With HSE06 hybrid DFT, we obtain for monoclinic ordered Sr0.2Ca0.8O (C2/m) (+1.6% biaxial strain in the (001) plane) a calculated minimum vertical band gap of 5.477 eV.

With CAM-B3LYP, we obtain for trigonal ordered CdS0.8Te0.2 (P3m1) (on the lattice of Hg5S4Te) a calculated minimum vertical band gap of 3.192 eV. When CdS0.8Te0.2 (alloy, wurtzite, P63mc) is measured, the optical gap is 2.0 eV (film, direct allowed transition, optical transmission).

Calculations on Zr2TiS3H3Cl3 (Cm) with rev-vdW-DF2 yield an electron band mass of 1.56 m_e.

Calculations on trigonal Ga2AlPAs2 (P3m1) with WC yield a directionally averaged hole effective mass (harmonic mean) of 0.140 m_e.

Calculations on half-Heusler HfPdSn (+2.4% biaxial strain in the (111) plane, other dimensions held) with PET-OMat-S (machine-learned potential) yield a strain energy per atom of 20.14 meV per atom and an average in-plane stress (tensile positive) of 5.953 GPa.

Calculations on AlIn3P4 (P-43m) with PBE0 yield a calculated minimum vertical band gap of 2.706 eV. Measurements on AlIn3P4 (alloy, P63mc) find a band gap of 2.05 eV (nanostructure, 300 K, cathodoluminescence).

Calculations on tetragonal intermetallic CaSc2Rh3 (P4/mmm) with GGA-PBEsol (remark: without LO-TO splitting) yield a highest optical phonon frequency at Γ of 301 cm⁻¹.

Calculations on tetragonal ordered CuS0.5Te0.5 (P-4m2) (+0.8% biaxial strain in the (100) plane) with r2SCAN meta-GGA yield a ρ(300 K) of 23.1 uOhm cm.